Computed values

Within PBE+D3, cerussite (PbCO₃) in #62 (remark: D3 may have made this false) is found to have a length of lattice vector a of 6.250 angstrom, a b-axis lattice constant of 5.260 angstrom and a lattice parameter c of 8.647 angstrom. Measurements on it find a = 5.19 Å (oP20, on the paper's own axes).

chalcopyrite ZnGeAs₂ was studied in RPBE, where its length of lattice vector a equals 5.815 angstrom and its lattice parameter c equals 11.470 angstrom. Experiment gives ZnGeAs2 (I-42d) a = 5.672, c = 11.153 Å (chalcopyrite, 298 K).

Within r²SCAN+rVV10, tetragonal Lu-Ag compound LuAg₂ in #139 is found to have a length of lattice vector a of 3.610 angstrom and a lattice parameter c of 9.070 angstrom. As measured, LuAg2 (I4/mmm) has a = 3.628, c = 9.113 Å (MoSi2 type).

orthorhombic calcium copper oxide Ca₂CuO₃ in #71 was studied in AM05, where its length of lattice vector a equals 3.243 angstrom, its b-axis lattice constant equals 3.784 angstrom and its lattice parameter c equals 12.023 angstrom. As measured, it has a = 3.259, b = 3.779, c = 12.239 Å (diffraction, on the paper's own axes).

AlN in F-43m was studied in r²SCAN+rVV10, where its length of lattice vector a equals 4.365 angstrom. As measured, it has a = 4.38 Å (zincblende, 298 K).

NASICON-type RbTi₂(PO₄)₃ was studied in optB88-vdW, where its length of lattice vector a equals 8.360 angstrom and its lattice parameter c equals 23.803 angstrom. Experimentally, it has a = 8.35, c = 23.43 Å (rhombohedral).

Within r²SCAN+D3, monoclinic osmium germanide OsGe₂ in #12 is found to have a length of lattice vector a of 8.964 angstrom, a b-axis lattice constant of 3.096 angstrom, a lattice parameter c of 7.679 angstrom and a lattice angle β of 119.19 °.

Within HSE06, LaIr3 in R-3m is found to have a length of lattice vector a of 5.361 angstrom and a lattice parameter c of 26.474 angstrom. Experimentally, it has a = 5.32, c = 26.34 Å (rhombohedral PuNi3 type, hexagonal setting, diffraction).

Within MS2, half-Heusler HfPtSn is found to have a length of lattice vector a of 6.299 angstrom. Measurements on HfPtSn (F-43m) find a = 6.31 Å (diffraction).

Within rev-vdW-DF2, rocksalt AgF in #225 is found to have a length of lattice vector a of 4.953 angstrom. In experiments on it, a = 4.93 Å (NaCl type).

Within r2SCAN, monoclinic Zn₂Te₃O₈ in #15 is found to have a length of lattice vector a of 12.696 angstrom, a b-axis lattice constant of 5.192 angstrom, a lattice parameter c of 11.833 angstrom and a lattice angle β of 99.71 °. Experiment gives it a = 12.681, b = 5.2, c = 11.786 Å (single crystal, single-crystal X-ray diffraction, on the paper's own axes).

Within AM05, olivine-type Mg₂GeSe₄ is found to have a length of lattice vector a of 13.496 angstrom, a b-axis lattice constant of 7.860 angstrom and a lattice parameter c of 6.322 angstrom.